Compound  Symmetry  Case  Functional  Remark  Result  observed
Al₃Ga₃InN₇  Cm  -  rSCAN  doubtful: it includes the strain energy of another functional's geometry  E_form -1.00 eV atom⁻¹  -
Hf₂Se₆V  -  free-standing 2D crystal  PW91  -  electronic density of states near the Fermi level (within about 0.2 eV) 0.527 states/eV per atom; spin polarisation of the electronic states near the Fermi level 83.15 %; largest on-site spin moment 1.212 μB  -
MgZnO2  R-3m  -2.25% uniaxial strain along [0001], other dimensions held  r2SCAN  -  E_strained − E_unstrained 5.299 meV atom⁻¹; uniaxial stress (+ tensile, − compressive) -7.952 GPa  -
Ag₃Cu₃Sn₂  Amm2  under biaxial strain of +1.6% in the (001) plane  LDA  -  electronic density of states near the Fermi level (within about 0.2 eV) 0.272 states/eV per atom  -
ordered Cd₀.₅Zn₀.₅Ga₂O₄  C2/m  under biaxial strain of -1% in the (001) plane  GFN1-xTB (tight binding)  -  atomic volume 11.3 Å³ per atom  -
MoNbS₃Se  P3m1  external pressure of 2 GPa  r2SCAN+D3(BJ)  -  relative change in volume ΔV/V_0 -3.766 %  -
ordered AlIn₀.₅Ga₀.₅O₃  P6̄m2  -  PBE  -  calculated direct band gap 2.127 eV  -
3R-tungsten(IV) sulfide  -  under biaxial strain of -1.2% in the (0001) plane  PBE+D3(BJ)  -  atomic volume 17.1 Å³ per atom  unstrained WS2 (R3m): volume = 17.74 Å³/atom (diffraction)
potassium hexabromoselenate(IV) (K₂SeBr₆)  Fm3̄m  +1% uniaxial strain parallel to [110]  LDA  doubtful  direction-averaged hole mass m_h (harmonic mean) 0.821 m_e  -
I₂MoN₂Nb  P6̄m2  -  optB88-vdW  doubtful: it includes the strain energy of another functional's geometry  E_form 0.15 eV atom⁻¹  -
ordered Ta₀.₅Nb₀.₅C  P6̄  under biaxial strain of +0.8% in the (0001) plane  r2SCAN  -  a-axis lattice constant 5.348 Å; lattice parameter c 5.961 Å; crystallographic density D_x 10.05 g/cc; mean nearest-neighbour distance 2.172 Å; smallest first-neighbour distance of tantalum 2.195 Å; distance from Ta to its farthest first-shell neighbor 2.220 Å  -
rock-salt scandium monocarbide  Fm3̄m  -  LDA  -  electronic density of states near the Fermi level (within about 0.2 eV) 0.668 states/eV per atom; average Fermi velocity 5.903 10⁵ m/s  -
GeInO₇ScSi  P1  -  PBE  -  a-axis lattice constant 4.872 Å; unit-cell parameter b 5.505 Å; lattice parameter c 5.509 Å; crystallographic density D_x 4.456 g/cc; mean nearest-neighbour distance 1.769 Å  -
ordered Mg₀.₂₅Cd₀.₇₅Se  Amm2  under uniaxial strain of +3% in the [100] direction, other dimensions fixed  HSE06@PBE  -  calculated direct band gap 1.563 eV  -
BInNP  P3m1  -  PBE+D3  without LO-TO splitting  maximum zone-center phonon frequency (no LO-TO splitting) 915 1/cm  -
Zn3As2  Pn-3m  at 3 GPa  RPBE  doubtful  electronic density of states near the Fermi level (within about 0.2 eV) 0.126 states/eV per atom  -
AuRhSn₂  P3̄m1  -  PET-OMat-S (machine-learned potential)  -  lowest optical-branch frequency at the BZ center (negative for an imaginary mode) 74.90 1/cm  -
alpha-cristobalite silicon(IV) oxide  P4₁2₁2  -  PET-OMAD-S (machine-learned potential)  -  atomic volume 14.9 Å³ per atom  volume = 14.27 Å³/atom (diffraction)
ordered In₀.₅GaAl₀.₅O₃  Cm  -  MACE-MPA-0 (machine-learned potential)  -  E_form -2.10 eV atom⁻¹  -
ordered HgS₀.₅Se₀.₅  Pmc2₁  -  Stillinger-Weber (force field)  -  bulk modulus K 59 GPa  -
TiSnO4  Pnc2  -2.4% uniaxial strain along [010]  PBE  -  low-frequency dielectric constant 22.3  -
CaCu₂O₂  I4₁/amd  external pressure of 5 GPa  PBE  -  relative change in volume ΔV/V_0 -6.186 %  -
YAlSi2O7  C2/m  -  revTPSS  doubtful: it includes the strain energy of another functional's geometry  E_form -3.09 eV atom⁻¹  -
N₄Si₂Zr  Pm  +1% uniaxial strain parallel to [100]  PBE  -  a-axis lattice constant 7.935 Å; unit-cell parameter b 3.085 Å; lattice parameter c 7.855 Å; crystallographic density D_x 3.859 g/cc; mean nearest-neighbour distance 1.802 Å; smallest first-neighbour distance of silicon 1.707 Å  -
RuCoAl2  P4/mmm  -  PBEsol  -  E_form -0.60 eV atom⁻¹  -
GeP3  R-3m  at 2 GPa  PBE  -  a-axis lattice constant 7.063 Å; lattice parameter c 9.787 Å; crystallographic density D_x 3.901 g/cc; mean nearest-neighbour distance 2.292 Å; average nearest-neighbor distance at the 6-coordinate Ge site 2.637 Å  GeP3 (R-3m) at ambient pressure: a = 7.05, c = 9.932 Å (diffraction)
C₃Ge₂Si₅  I4̄m2  under biaxial strain of -3% in the (001) plane  SevenNet-0 (machine-learned potential)  doubtful: it relaxed to a cell whose proportions differ from the given one's by over 8%  E_strained − E_unstrained 11.56 meV atom⁻¹; mean in-plane stress σ_∥ (positive = tensile) -4.231 GPa  -
rutile titanium(IV) oxide  -  -  WC  doubtful  average electron effective mass 0.83 m_e  TiO2 (anatase, I41/amd): electron mass = 1 m_e (smallest effective mass, slightly oxygen-deficient)
AgAl₃Cu₂  P2/m  +0.75% [100]/[010] shear strain  EAM (force field)  doubtful: it relaxed to a cell whose proportions differ from the given one's by over 8%  E_strained − E_unstrained 0.119 meV atom⁻¹; shear stress 0.329 GPa  -
HfO₈VW₂  P4̄m2  -  PET-OMat-S (machine-learned potential)  doubtful: it relaxed to a cell whose proportions differ from the given one's by over 8%  second-order elastic constant C11 110.6 GPa; second-order elastic constant C12 378.9 GPa; second-order elastic constant C13 113.1 GPa; second-order elastic constant C33 196.1 GPa; second-order elastic constant C44 28.30 GPa  -
Sc5GaN6  P-3m1  -  PBE  -  calculated direct band gap 1.219 eV  -
ordered HgS₀.₇₅Te₀.₂₅  I4̄2m  -  Stillinger-Weber (force field)  -  atomic volume 27.0 Å³ per atom  -